First-principles data

When Ni2As2VO8 (P2_1/c, no. 14) is calculated with r2SCAN, the total magnetic moment per atom is 0.00 μ_B/atom.

When hcp nickel (P6_3/mmc, no. 194) is calculated with PBEsol (remark: doubtful), the total magnetic moment per atom is 0.62 μ_B/atom. Measurements on Ni (Fm-3m) find a saturation moment per atom of 0.606 μB (extrapolated to 0 K).

We ran LDA on TiFe5Co6 (P2/m, no. 10) (+0.75% shear strain between [001] and [010]) and found that its total magnetic moment per atom is 1.75 μ_B/atom.

We ran PBE on V2IrB2 (Pnnm, no. 58) and found that its total magnetic moment per atom is 0.00 μ_B/atom.

We ran LDA on rutile VO2 (P42/mnm) (+1% uniaxial strain along [001]) and found that its total magnetic moment per atom is 0.28 μ_B/atom.

We ran PBE+U on V4Mn2O9F3 (Amm2, no. 38) and found that its total magnetic moment per atom is 0.72 μ_B/atom.

We ran r2SCAN on RbCeOSe (Pmm2, no. 25) and found that its total magnetic moment per atom is 0.25 μ_B/atom.

When BaMnPbBi (Imm2) (+1.2% uniaxial strain along [001]) is calculated with PBEsol, the total magnetic moment per atom is 0.01 μ_B/atom.

When FePdNiPt (P4/mmm, no. 123) (+1.2% biaxial strain in the (001) plane) is calculated with r2SCAN, the total magnetic moment per atom is 1.20 μ_B/atom.

When TaNb2TiCo8 (P3m1) is calculated with PBE, the total magnetic moment per atom is 0.32 μ_B/atom.

When La2MnVO6 (Fm-3m, no. 225) is calculated with PBE (remark: not the ground state), the total magnetic moment per atom is 0.58 μ_B/atom.

We ran r2SCAN on VCo2Ge (Fm-3m, no. 225) (at 4 GPa) and found that its total magnetic moment per atom is 0.75 μ_B/atom.

We ran rev-vdW-DF2 on nickel phosphorus triselenide (R3, no. 146) (-0.75% biaxial strain in the (0001) plane) and found that its total magnetic moment per atom is 0.00 μ_B/atom.

We ran r²SCAN0 on manganese phosphorus triselenide (C2/m, no. 12) (on the lattice of MnPS3) and found that its total magnetic moment per atom is 0.00 μ_B/atom.

We ran PBEsol+U on CuCrS2 (R3m) (+3% biaxial strain in the (0001) plane, other dimensions held) and found that its total magnetic moment per atom is 0.75 μ_B/atom.

When CoAg (P-6m2, no. 187) (-1% uniaxial strain along [11-20]) is calculated with PW91, the total magnetic moment per atom is 0.87 μ_B/atom.

We ran PBE on CoCu (P63/mmc) and found that its total magnetic moment per atom is 0.78 μ_B/atom.

We ran PBE+D3(BJ) on NbMo2ReS8 (P-6m2, no. 187) (-2.25% biaxial strain in the (0001) plane, other dimensions held) and found that its total magnetic moment per atom is 0.00 μ_B/atom.

When InVS2Se2 (P3m1, no. 156) (on the lattice of BiVS2Se2) is calculated with PBE+D3(BJ), the total magnetic moment per atom is 0.14 μ_B/atom.

We ran BLYP on FeIrPd2 (Fm-3m, no. 225) and found that its total magnetic moment per atom is 0.89 μ_B/atom.

When NdCd (Pm-3m) (+2% biaxial strain in the (110) plane) is calculated with PBEsol, the total magnetic moment per atom is 1.90 μ_B/atom.

When MnNiAsBr (P3m1, no. 156) (at 4 GPa) is calculated with PBEsol, the total magnetic moment per atom is 0.73 μ_B/atom.

We ran HSE06 on Li2CoMn3O8 (R-3m, no. 166) and found that its total magnetic moment per atom is 0.57 μ_B/atom.

When AgP2VSe6 (C2) is calculated with RPBE, the total magnetic moment per atom is 0.20 μ_B/atom. In the lab, it shows a saturation moment per atom of 0.15 μB (isothermal magnetization).